DFT results

Mo₂P₃ (space group No. 187), As substitutional on P (As_P) (6-fold site), 1 in 21 | r2SCAN-L (remark: doubtful: it includes the strain energy of another functional's geometry) | substitution energy E_sub: 0.9 eV
LuCuSi (space group No. 194), La substitutional on Lu (La_Lu), 1 in 8 | r2SCAN+SOC | electronic DOS in a window of about ±0.4 eV centered on the Fermi energy: 0.348 states/eV per atom
Tl₂HgSnTe₄ (1 0 0) (space group No. 121), 4.2 Å film | HSE06 | CBM depth below vacuum: 4.3 eV
SrMgTiPt₂ (space group No. 119), Cd substitutional on Mg (Cd_Mg), 1 in 5 | HSE06 (remark: doubtful: it includes the strain energy of another functional's geometry) | substitution energy E_sub: 0.7 eV
V4CrMn3 (space group P4/mmm), Nb substituting for Cr, 1 in 4 | HISS (remark: doubtful: the average over energy may be far from the value at the Fermi level itself, and can even change the other way) | electronic DOS in a window of about ±0.4 eV centered on the Fermi energy: 0.325 states/eV per atom
HfTiNb₂Ge₂ (1 0 0) (space group No. 107), 7.6 Å film | PBEsol | work function: 4.1 eV
Pb₂SeTe (space group No. 59), Sb substitutional on Te (Sb_Te), 1 in 8 | WC | substitution energy E_sub: 1.2 eV
B-V2O5 (space group C2/c) | DD-r2SCANH | computed largest E_g near the Fermi energy: 2.801 eV | computed HOMO-LUMO gap: 2.801 eV; vs lab value: V2O5 (Pmmn): optical gap 2.31 eV (powder, diffuse reflectance)
MgLaCuZn (space group No. 216), Au substitutional on Mg (Au_Mg), 1 in 8 | r2SCAN+SOC | substitution energy E_sub: -0.2 eV
Ag3Br2Cl2 (space group P-1), (100) surface, 7.8 Å film | r2SCAN+SOC (remark: doubtful: it includes the strain energy of another functional's geometry) | γ_surf: 0.2 J/m^2
Y3Fe4Si4 (space group I-43m), neutral Y vacancy, 33-atom cell, from the pure elements | HSE06 (remark: doubtful: it includes the strain energy of another functional's geometry) | formation energy E_f: 4.1 eV
Li₄Tl₂Al₂SeS₇ (space group No. 1) | r2SCAN (remark: doubtful: it includes the strain energy of another functional's geometry) | mixing energy relative to Li₂TlAlSe₄ and Li₂TlAlS₄ in the I4̄ structure: 1.874 meV/atom
Ti2TaGe6 (space group C222) | HSE03 | volume per atom: 16 Å^3/atom
Sn4SeTe3 (space group P2/c), neutral Sn-on-Se antisite, 32-atom cell, from the pure elements | PET-OMAD-S (machine-learned potential) | formation energy E_f: 1.2 eV
Hg₃PI₃ (space group No. 6), Zn substitutional on Hg (Zn_Hg) (2-fold site), 1 in 12 | HSE06 | computed largest E_g near the Fermi energy: 1.735 eV | computed HOMO-LUMO gap: 1.735 eV
Sc₃NiAu₂ (space group No. 123), Cu substitutional on Au (Cu_Au), 1 in 8 | PBEsol | electronic DOS in a window of about ±0.4 eV centered on the Fermi energy: 0.784 states/eV per atom
Li₂PbGeSe₄ (1 0 0) (space group No. 121), 3.4 Å film | HSE06 | CBM depth below vacuum: 3.7 eV
HfTi₂Al₄ (1 0 1) (space group No. 139), 8.3 Å film | LDA | work function: 4.5 eV
Cs2S (space group Pnma) | r2SCAN | volume per atom: 41 Å^3/atom; vs lab value: volume 39.93 Å³/atom (diffraction)
PtNi₃Si₄ (space group No. 11) | PET-OMat-S (machine-learned potential) | formation enthalpy: -0.5 eV/atom
LaAu₄ (0 0 1) (space group No. 139), 9.7 Å film | PBEsol | computed bandgap energy: 0.0 eV
ZrSeTe, neutral Te-on-Se antisite in a sheet, 48-atom cell, from the pure elements | PET-MAD-S 1.6 (machine-learned potential) | formation energy E_f: 0.7 eV
LaCoC (space group No. 131), Zr substitutional on La (Zr_La), 1 in 8 | HSE06 (remark: doubtful: it includes the strain energy of another functional's geometry) | substitution energy E_sub: -0.2 eV
ZrPt2Se4Te2 (space group P3m1) | rVV10 | electronic DOS in a window of about ±0.4 eV centered on the Fermi energy: 0.296 states/eV per atom